Co2Sc2N3Cl3 (space group #187)
functional: SevenNet-l3i5 (machine-learned potential)
remark: not the ground state
elastic constant C44: 7.26 GPa

niobium arsenide (NbAs) (space group #109)
functional: CHGNet 0.3.0 (machine-learned potential)
elastic constant C44: 32.59 GPa
Poisson's ratio (Hill average): 0.412
longitudinal speed of sound in a polycrystal: 5.080 km/s
transverse speed of sound in a polycrystal: 1.962 km/s
elastic Debye temperature: 253.4 K
observed: Debye temperature = 450 K (Weyl semimetal phase, single crystal, calorimetric, thermal relaxation calorimetry)

Ni4Re (space group #87)
functional: MACE-MPA-0 (machine-learned potential)
elastic constant C44: 157.2 GPa
Poisson's ratio (Hill average): 0.292
longitudinal speed of sound in a polycrystal: 5.928 km/s
transverse speed of sound in a polycrystal: 3.215 km/s
elastic Debye temperature: 470.6 K

WNb (space group #221)
functional: GGA-PBEsol
elastic constant C44: 73.31 GPa
Poisson's ratio (Hill average): 0.343
longitudinal speed of sound in a polycrystal: 5.121 km/s
transverse speed of sound in a polycrystal: 2.503 km/s
elastic Debye temperature: 329.1 K

Ti (space group Fm-3m)
functional: GGA-PBE
elastic constant C44: 58.62 GPa

NiCo5Fe2 (space group #123)
functional: PET-OMat-S (machine-learned potential)
elastic constant C44: 88.24 GPa
Poisson's ratio (Hill average): 0.339
longitudinal speed of sound in a polycrystal: 5.290 km/s
transverse speed of sound in a polycrystal: 2.609 km/s
elastic Debye temperature: 391.2 K

HfCoNiSi2 (space group I-4m2)
functional: PET-OMat-S (machine-learned potential)
elastic constant C44: 96.30 GPa
Poisson's ratio (Hill average): 0.302
longitudinal speed of sound in a polycrystal: 5.743 km/s
transverse speed of sound in a polycrystal: 3.058 km/s
elastic Debye temperature: 427.9 K

Al2GaP3 (space group #156)
functional: PET-OMat-S (machine-learned potential)
elastic constant C44: 42.74 GPa

Ni2PdCo (space group #160)
functional: EAM (force field)
elastic constant C44: 53.61 GPa
Poisson's ratio (Hill average): 0.334
longitudinal speed of sound in a polycrystal: 4.996 km/s
transverse speed of sound in a polycrystal: 2.493 km/s
elastic Debye temperature: 362.2 K

Cu3Au-type Ir3Nb
functional: GGA-PBE
elastic constant C44: 246.5 GPa
Poisson's ratio (Hill average): 0.235
longitudinal speed of sound in a polycrystal: 5.650 km/s
transverse speed of sound in a polycrystal: 3.325 km/s
elastic Debye temperature: 444.1 K

Hg6SSe5 (space group #146), at the lattice parameters of Cd6SSe5
functional: SevenNet-l3i5 (machine-learned potential)
elastic constant C44: 9.43 GPa
Poisson's ratio (Hill average): 0.400
longitudinal speed of sound in a polycrystal: 2.860 km/s
transverse speed of sound in a polycrystal: 1.166 km/s
elastic Debye temperature: 127.5 K

Al2RhCu (space group #123)
functional: PET-OMat-S (machine-learned potential)
elastic constant C44: 100.7 GPa
Poisson's ratio (Hill average): 0.350
longitudinal speed of sound in a polycrystal: 5.638 km/s
transverse speed of sound in a polycrystal: 2.705 km/s
elastic Debye temperature: 381.0 K

Ni7Si4 (space group #187)
functional: MACE-MPA-0 (machine-learned potential)
elastic constant C44: 50.85 GPa
Poisson's ratio (Hill average): 0.348
longitudinal speed of sound in a polycrystal: 6.183 km/s
transverse speed of sound in a polycrystal: 2.983 km/s
elastic Debye temperature: 441.2 K

Mg4GeSiO8 (space group F-43m)
functional: GGA-PBEsol
elastic constant C44: 121.2 GPa
Poisson's ratio (Hill average): 0.243
longitudinal speed of sound in a polycrystal: 9.007 km/s
transverse speed of sound in a polycrystal: 5.250 km/s
elastic Debye temperature: 811.7 K

CoPtGeSi (space group #99)
functional: PET-OMat-S (machine-learned potential)
elastic constant C44: 80.87 GPa
Poisson's ratio (Hill average): 0.356

fcc copper
functional: r²SCAN
elastic constant C44: 91.14 GPa
Poisson's ratio (Hill average): 0.341
longitudinal speed of sound in a polycrystal: 5.075 km/s
transverse speed of sound in a polycrystal: 2.490 km/s
elastic Debye temperature: 369.0 K
observed: C44 = 75 GPa (cubic, single crystal, 298 K), Poisson's ratio = 0.34 (isotropic), longitudinal speed of sound = 4760 m/s, or 4.76 km/s (298 K, annealed), transverse speed of sound = 2.325 km/s (polycrystal, 295 K), Debye temperature = 310 K (fcc, 298 K)